Calculated properties

* intermetallic FeCo4Ni3 [P-4m2, tetragonal]: PET-OMat-S (machine-learned potential) average volume per atom 11 Å^3/atom
* HfTi3O8 (hafnium titanium oxide) [Pmmm, orthorhombic]: MACE-MPA-0 (machine-learned potential) average volume per atom 11 Å^3/atom
* hcp Mg, (11-20) plane strained biaxially by -2.4%: PBEsol average volume per atom 22 Å^3/atom [experiment: unstrained Mg (P63/mmc): volume 23.24 Å³/atom (diffraction)]
* RuIr [P4/mmm]: PBE average volume per atom 14 Å^3/atom
* BaSrTiSnO6 [Pmmm, orthorhombic]: PBE average volume per atom 13 Å^3/atom
* Cu6AlGe (copper aluminum germanide) [Pmm2, orthorhombic]: r²SCAN average volume per atom 12 Å^3/atom
* Li2SnO3 (lithium tin oxide) [C2/c, monoclinic]: PET-OMat-S (machine-learned potential) average volume per atom 10 Å^3/atom
* intermetallic Co3Pb2 [R-3m, rhombohedral]: PBEsol average volume per atom 16 Å^3/atom
* FeNi [Pm-3m]: PET-OMat-S (machine-learned potential) average volume per atom 11 Å^3/atom [experiment: FeNi (P4/mmm): volume 11.49 Å³/atom (diffraction)]
* SnSi3 (tin silicide) [Fmm2, orthorhombic]: PBEsol average volume per atom 24 Å^3/atom
* Ge3Si [R3m, rhombohedral], (10-10) plane strained biaxially by -1%: Tersoff (force field) average volume per atom 22 Å^3/atom
* Hf2ZrSiO8 [Pmm2, orthorhombic]: PBE average volume per atom 11 Å^3/atom
* monoclinic NaOH, (001) plane strained biaxially by +2%: r²SCAN average volume per atom 11 Å^3/atom [experiment: unstrained NaOH (P21/m): volume 10.98 Å³/atom (diffraction)]
* Ni: r²SCAN average volume per atom 11 Å^3/atom [experiment: volume 10.94 Å³/atom (diffraction)]
* Sn2GeTe3 [P-3m1, trigonal], uniaxially strained by +2.4% along [1-100]: PET-OMat-S (machine-learned potential) average volume per atom 31 Å^3/atom
* VFeO2F2 [Pmc21]: PBE+U average volume per atom 11 Å^3/atom